formula	symmetry	system	measured	functional	computed largest eigenvalue gap in the neighborhood of the Fermi level [eV]	computed occupied-unoccupied gap [eV]
ordered W0.5Mo0.5Se2	P-6m2, No. 187	P_Se (next to 3 W), sublattice concentration 1/16	W0.5Mo0.5Se2 (monolayer, P63/mmc): optical gap = 1.63 eV (monolayer, 12 K, photoluminescence)	rev-vdW-DF2	0.489	0.000